Calculated properties

triclinic C20H22N2NiO10S2 in P-1 | r2SCAN+rVV10 | shear modulus G: 10.1 GPa | E: 26.0 GPa | lateral contraction ratio ν: 0.29 | density: 1.73 g/cm3 | bulk modulus (K): 17.2 GPa | AU: 5.8
rhombohedral MgFe3Rh4 in R-3m | r²SCAN | shear modulus G: 102 GPa | E: 261 GPa | lateral contraction ratio ν: 0.27 | density: 9.15 g/cm3 | bulk modulus (K): 190 GPa | AU: 0.10
hexagonal close-packed Rh | r²SCAN | shear modulus G: 111 GPa | E: 294 GPa | lateral contraction ratio ν: 0.33 | density: 12.4 g/cm3 | bulk modulus (K): 281 GPa | AU: 0.47 [lab value: Rh (Fm-3m): shear modulus 150 GPa (298 K), bulk modulus 270 GPa; Rh (cubic, Fm-3m): density 12.4 g/cm³; Rh (fcc, Fm-3m): Young's modulus 379 GPa, Poisson's ratio 0.26 (298 K, annealed)]
tetragonal Ta6NbRu in I4/mmm | r²SCAN | shear modulus G: 72.7 GPa | E: 196 GPa | lateral contraction ratio ν: 0.35 | density: 15.4 g/cm3 | bulk modulus (K): 216 GPa | AU: 0.05
orthorhombic CaLaSi3 in Cmcm | r²SCAN | shear modulus G: 48.0 GPa | E: 118 GPa | lateral contraction ratio ν: 0.23 | density: 3.90 g/cm3 | bulk modulus (K): 73.1 GPa | AU: 0.17
rhombohedral Ti5CN4 in R-3m | r²SCAN | shear modulus G: 205 GPa | E: 498 GPa | lateral contraction ratio ν: 0.21 | density: 5.31 g/cm3 | bulk modulus (K): 290 GPa | AU: 0.05 [lab value: Ti5CN4 (alloy, Fm-3m): Young's modulus 451 GPa (298 K, sound velocity), Poisson's ratio 0.212 (298 K, sound velocity)]
triclinic CoMn2Ti3(PO4)6 in P1 | r2SCAN+U | shear modulus G: 58.0 GPa | E: 151 GPa | lateral contraction ratio ν: 0.30 | density: 3.29 g/cm3 | bulk modulus (K): 129 GPa | AU: 0.06
tetragonal ordered Mg0.5Hg0.25Cd0.25Se in I-42m | r2SCAN+rVV10 | shear modulus G: 15.1 GPa | E: 41.2 GPa | lateral contraction ratio ν: 0.37 | density: 5.15 g/cm3 | bulk modulus (K): 51.8 GPa | AU: 1.3
orthorhombic VP2O7 in Fdd2 | r2SCAN+U | shear modulus G: 40.0 GPa | E: 94.7 GPa | lateral contraction ratio ν: 0.18 | density: 2.91 g/cm3 | bulk modulus (K): 43.2 GPa | AU: 0.89
triclinic K2PS5 in P-1 | r2SCAN+rVV10 | shear modulus G: 9.0 GPa | E: 23.2 GPa | lateral contraction ratio ν: 0.29 | density: 2.13 g/cm3 | bulk modulus (K): 17.7 GPa | AU: 1.4
orthorhombic Sr3CaSb2S in Immm | r2SCAN+rVV10 | shear modulus G: 24.8 GPa | E: 61.5 GPa | lateral contraction ratio ν: 0.24 | density: 3.98 g/cm3 | bulk modulus (K): 39.6 GPa | AU: 1.0
hexagonal DyRu3B2 in P6/mmm | r²SCAN | shear modulus G: 112 GPa | E: 291 GPa | lateral contraction ratio ν: 0.30 | density: 10.4 g/cm3 | bulk modulus (K): 239 GPa | AU: 0.12
tetragonal ordered ZrPdCuIn0.5Al0.5 in P-4m2 | r²SCAN | shear modulus G: 43.9 GPa | E: 120 GPa | lateral contraction ratio ν: 0.36 | density: 8.38 g/cm3 | bulk modulus (K): 145 GPa | AU: 1.5
tetragonal Y9Mg5Rh4 in P4/mmm | r²SCAN | shear modulus G: 27.1 GPa | E: 70.5 GPa | lateral contraction ratio ν: 0.30 | density: 4.98 g/cm3 | bulk modulus (K): 58.9 GPa | AU: 0.70
rhombohedral Y8P3NSe4 in R-3m | r²SCAN | shear modulus G: 61.5 GPa | E: 150 GPa | lateral contraction ratio ν: 0.22 | density: 5.26 g/cm3 | bulk modulus (K): 90.8 GPa | AU: 0.49
rhombohedral HgGa4As4Se in R3m | r2SCAN+rVV10 | shear modulus G: 38.4 GPa | E: 97.4 GPa | lateral contraction ratio ν: 0.27 | density: 6.05 g/cm3 | bulk modulus (K): 70.0 GPa | AU: 0.61